Crystal & Symmetry & Case & Theory & Result & expt. \\
\hline
PbZrO4 & I41/a & - & DFT (r2SCAN) & modulus of rigidity 42 GPa; E 116 GPa & - \\
Ca$_{2}$O(SO$_{4}$) & #14 & - & r2SCANh & calculated lowest direct bandgap 5.81 eV; ρ 3.06 g/cc; E$_{compound}$ − E$_{competing}$ phases 40 meV per atom & - \\
GeAs$_{2}$O$_{7}$ & #2 & - & r2SCAN+rVV10 & modulus of rigidity 40 GPa; E 102 GPa & - \\
K6Ta3Ni3Zn4As10 & P-4m2 & - & r2SCAN+rVV10 & modulus of rigidity 21 GPa; E 54 GPa & - \\
SrSc$_{2}$W$_{4}$Sb & #63 & - & DFT (r2SCAN) & modulus of rigidity 54 GPa; E 136 GPa & - \\
Ag$_{2}$HgGeSeS$_{3}$ & #8 & - & hybrid DFT (HSE06) & atomic volume 24.1 Å^3/atom & - \\
Ca$_{4}$Ni$_{11}$FeO$_{16}$ & #1 & - & r2SCAN+U & largest site-resolved magnetic moment 3.42 μB; magnetisation μ$_{0M}$ 0.00 T; ferromagnetic stabilization energy relative to the lowest competing magnetic order -54 meV per magnetic atom & - \\
Sc$_{5}$Sb$_{4}$Se & #71 & - & DFT (r2SCAN) & ρ 5.37 g/cc; E$_{compound}$ − E$_{competing}$ phases 10 meV per atom; atomization energy per atom 4.54 eV per atom; density of states at the Fermi level 0.26 per eV per atom & - \\
MgPd$_{4}$ & #87 & (121)-oriented surface, slab: large & RPBE & adsorption energy of OH calculated with the RPBE functional 0.15 eV; adsorption energy of CO calculated with the RPBE functional -1.64 eV; OH adsorption energy minus CO adsorption energy using the RPBE functional 1.79 eV & - \\
Hg$_{2}$GeTe$_{4}$ & #82 & - & G0W0 with spin-orbit coupling & calculated electronic band gap 0.60 eV & band gap = 0.4 eV (polycrystal, Goldsmid-Sharp estimate from the measured Seebeck maximum) \\
AgFeCl$_{3}$ & #148 & - & DFT (r2SCAN) & magnetic moment 0.00 μ_B/atom & - \\
PdHf$_{2}$Te$_{4}$ & #156 & - & r2SCAN+rVV10 & calculated electronic band gap 0.00 eV & - \\
MgInGaF6 & Pnma & - & DFT (r2SCAN) & E$_{f}$ -2.99 eV per atom & - \\
Li2TeO4 & P21/c & - & r2SCAN+rVV10 & electron effective mass for density of states calculations 0.70 m₀; hole DOS mass 2.40 m₀; minimum interband spacing to the next-higher band over near-edge electron states 3.31 eV; m*$_{e}$ along the lightest axis 0.65 m₀; effective electron mass m$_{n}$* in the direction of largest mass 0.80 m₀; energy of the lowest opposite-spin conduction state above the conduction band minimum 0.00 eV & - \\
Zr$_{2}$Be$_{2}$Sb & #166 & - & DFT (r2SCAN) & magnetic moment 0.00 μ_B/atom & - \\
ordered ThTe$_{1.5}$Se$_{1.5}$ & #6 & - & the study of doping limits (r2SCAN+rVV10, against HSE06's band edges) & p-type pinning level E$_{pin}$ − E$_{VBM}$ -0.26 eV; n-type Fermi-level pinning position below the conduction band edge -0.36 eV & - \\